BiSn [Fm-3m]
functional: PBE
remark: without LO-TO splitting
ω_max(Γ): 74 1/cm

GaAlP2 [P-4m2], +1.5% uniaxial deformation along [100], cell otherwise fixed
functional: PBE
remark: without LO-TO splitting
ω_max(Γ): 419 1/cm

Pt3NiGeSi3 [Pm]
functional: MACE-MPA-0 (machine-learned potential)
remark: without LO-TO splitting
ω_max(Γ): 348 1/cm

AgAu2 [Immm]
functional: EAM (force field)
remark: without LO-TO splitting
ω_max(Γ): 146 1/cm

tetragonal KNbO3, (001) plane strained biaxially by -1.6%
functional: PBE
remark: doubtful; without LO-TO splitting
ω_max(Γ): 733 1/cm
experiment: unstrained KNbO3 (orthorhombic perovskite, Amm2): highest zone-centre phonon = 600 cm⁻¹ (ceramic, 300 K, Raman)

fluorite-type CoSi2 [Fm-3m], -3% uniaxial deformation along [111], cell otherwise fixed
functional: PBEsol
remark: without LO-TO splitting
ω_max(Γ): 377 1/cm

In2SeS [R3m]
functional: PET-MAD-S 1.6+D3(BJ) (machine-learned potential)
remark: without LO-TO splitting
ω_max(Γ): 276 1/cm

LiAuO [I4/mmm]
functional: r2SCAN+D3(BJ)-ATM
remark: without LO-TO splitting
ω_max(Γ): 583 1/cm

CoPdNi2 [Pmm2]
functional: PET-OMat-S (machine-learned potential)
remark: without LO-TO splitting
ω_max(Γ): 262 1/cm

CdSnO2 [P4mm]
functional: SevenNet-l3i5+D3(BJ) (machine-learned potential)
remark: doubtful: it relaxed to a cell whose proportions differ from the given one's by over 8%; without LO-TO splitting
ω_max(Γ): 404 1/cm

Ge3SiC [R3m]
functional: PET-OMat-S (machine-learned potential)
remark: without LO-TO splitting
ω_max(Γ): 628 1/cm

Sr2HfSnO6 [I4/m], uniaxial [110] strain of -1%
functional: LDA
remark: without LO-TO splitting
ω_max(Γ): 814 1/cm